Simulation summary

triclinic AsCl2Br (P1, No. 1), 8 GPa
functional: HSE06+D3
calculated E_g: 2.11 eV

Ti2Sn (I4/mmm)
functional: rSCAN
electronic density of states near the Fermi level (within about 0.2 eV): 1.069 states/eV per atom
mean magnitude of the group velocity on the Fermi surface: 1.876 10⁵ m/s

open-framework silicon (Si24), +1.6% [010] uniaxial strain
functional: HSE06 hybrid DFT
remark: without LO-TO splitting
ω_max(Γ): 533 cm-1
lab value: unstrained Si (diamond cubic, Fd-3m): highest zone-centre phonon = 520.4 cm⁻¹ (Raman spectroscopy)

monoclinic Sc3Se2Te2 (C2/m, No. 12)
functional: HSE06 hybrid DFT
θ_D from elastic constants: 289.1 K

hexagonal Sc3GaC (scandium gallium carbide) (P63/mmc, No. 194), keeping the Sc3GaO lattice
functional: DFT (PBEsol)
remark: doubtful
electronic density of states near the Fermi level (within about 0.2 eV): 0.379 states/eV per atom

hexagonal aluminum diboride (P6/mmm, No. 191)
functional: r2SCAN meta-GGA
room-temperature resistivity: 4.0 μΩ cm

monoclinic SbN2S2 (C2/m, No. 12)
functional: DFT-LDA
volume per atom: 21.3 Å^3/atom

tetragonal RbK2H2F (I4/mmm, No. 139)
functional: RPA@r2SCAN
heat of formation: -1.15 eV atom⁻¹